Calculated properties

Crystal & Symmetry & System & lab value & Method & Remark & Result \\
\hline
AgNiO2 & #12 & (100) facet, d_slab = 15.6 Å & - & DFT-PBEsol & - & net magnetic moment 0.10 μB/atom \\
Pt2NiCu5 & #55 & - & - & SOGGA & - & density of states within about 0.4 eV of the Fermi level 0.830 states/eV per atom \\
AgAlSe2 & P-4m2 & - & AgAlSe2 (chalcopyrite, I-42d): density 5.07 g/cm³ (X-ray) & DFT-HSE06 & - & lattice constant a 3.941 Å; lattice constant c 6.359 Å; density 4.923 g/cm³; mean distance to the nearest neighbour 2.474 Å; mean distance from Se to its 4 nearest neighbours 2.536 Å \\
TaNb2N3 & #44 & neutral vacant nitrogen site (site 2 of 4), 24 atoms/cell & - & DFT-HSE06 & - & density of states within about 0.4 eV of the Fermi level 0.210 states/eV per atom \\
V3Pd2 & #139 & - & - & DFT-HSE06 & - & density of states within about 0.4 eV of the Fermi level 0.610 states/eV per atom \\
Ta5Ti3C8 & R3m & - & - & rev-vdW-DF2 & - & density of states within about 0.4 eV of the Fermi level 0.291 states/eV per atom \\
BaMg2Au & R3m & Cd substituting for Au, 1 in 8 & - & TM & - & density of states within about 0.4 eV of the Fermi level 0.750 states/eV per atom \\
MnAl5 & #11 & substitutional tin on the aluminum site (site 4 of 4), substituted fraction x = 1/30 & - & DFT-PBEsol & - & substitution energy 0.25 eV \\
ordered MgSe0.5Te0.5 & #160 & (11-20) facet, d_slab = 6.6 Å & - & TASK & - & calculated band gap 3.83 eV \\
YScInN3 & #129 & (100) facet, d_slab = 9.9 Å & - & DFT-HSE06 & - & calculated smallest direct gap 1.519 eV \\
BaScIrO6 & #149 & (11-20) facet, d_slab = 5.3 Å & - & r2SCAN+rVV10 & - & calculated band gap 1.00 eV \\
Fr5Br2I3 & C2/m & - & - & DFT-r2SCAN & - & formation energy -1.91 eV/atom \\
K4AgAu3C8 & #69 & - & - & SevenNet-0 (machine-learned potential) & - & formation energy 0.17 eV/atom \\
Pt5Cu2Ga & #55 & - & - & BEEF-vdW & - & calculated band gap 0.00 eV \\
alpha-MnO2 & - & - & MnO2 (P42/mnm): ordered moment 2.34 μB (for Mn) & HISS & not the ground state & largest spin moment on one atom 2.797 μB \\
Ca5RhPd4 & #123 & (110) facet, d_slab = 5.0 Å & - & DFT-r2SCAN & - & mean distance to the nearest neighbour 2.788 Å; distance between the film's outermost nuclei 3.079 Å; shortest distance between two atoms 2.676 Å \\
LaZn3N3 & P63/mmc & neutral N vacancy (3-fold site), 42-atom cell & - & BLYP & doubtful: the moment doesn't fit the electron count, so bands are partly filled on this k-mesh & calculated widest gap near the Fermi level 0.557 eV; calculated gap between filled and empty levels 0.000 eV \\
Zr5VRu4 & #123 & (110) facet, d_slab = 9.1 Å & - & N12 & doubtful: it includes the strain energy of another functional's geometry & surface energy 2.23 J/m2 \\
Ti2Ir2CoCuAl2 & #115 & - & - & DFT-r2SCAN & - & density of states within about 0.4 eV of the Fermi level 0.470 states/eV per atom; spin polarisation near the Fermi level 33.40 %; largest spin moment on one atom 1.455 μB \\
Sc3Rh2In3 & #189 & substitutional iridium on the rhodium site, substituted fraction x = 1/6 & - & MS-PBEl & doubtful: it includes the strain energy of another functional's geometry & substitution energy 0.16 eV \\
Ba2MgH6 & #225 & - & - & TASK & - & calculated band gap 4.17 eV \\
Mn2Co3Si & #65 & (010) facet, d_slab = 6.0 Å & - & HISS & - & net magnetic moment 2.06 μB/atom \\
Ba2ZnSb2 & #36 & - & - & DFT-PBEsol & doubtful: the gap is so narrow that the bands may be inverted & hole mass (harmonic mean over directions) 0.206 m_e \\
VSe & #63 & substitutional molybdenum on the vanadium site, substituted fraction x = 1/16 & - & DFT-r2SCAN & - & substitution energy 2.48 eV \\
SrAu6Ga2 & C2/m & neutral Au vacancy (9-fold site), 36-atom cell & - & v2-sregTM & - & density of states within about 0.4 eV of the Fermi level 0.344 states/eV per atom \\
CaLa2Ag6 & #191 & - & - & DFT-r2SCAN & - & lattice constant a 8.284 Å; lattice constant c 3.683 Å \\
VCr & #65 & - & - & r2SCAN+rVV10 & - & density of states within about 0.2 eV of the Fermi level 0.901 states/eV per atom; mean Fermi velocity 4.615 10⁵ m/s \\
CoAg3Zn4 & #123 & (110) facet, d_slab = 6.0 Å & - & DFT-PBEsol & - & spin polarisation near the Fermi level -39.09 %; largest spin moment on one atom 1.167 μB \\
MnTe2 & #164 & - & - & LDA (VWN) & - & net magnetic moment 1.02 μB/atom \\
ordered In0.5Al0.5P0.5As0.5 & #115 & neutral antisite aluminum on the phosphorus sublattice, 32-atom supercell, referenced to the pure elements & - & r2SCAN+D3(BJ)-ATM+SOC & doubtful & formation energy 3.51 eV \\
tetragonal SrTiO3 & #140 & substitutional gold on the titanium site, substituted fraction x = 1/8 & - & DFT-r2SCAN & - & lattice constant a 5.545 Å; lattice constant c 7.855 Å; mean distance from the doped site to its 6 nearest neighbours 2.043 Å; change in volume per atom 1.347 % \\
Sc2Co3Ga & #194 & - & - & PET-OMat-S (machine-learned potential) & doubtful: it relaxed to a cell whose proportions differ from the given one's by over 8% & lowest optical phonon at the zone centre (negative if imaginary) 85.26 cm⁻¹ \\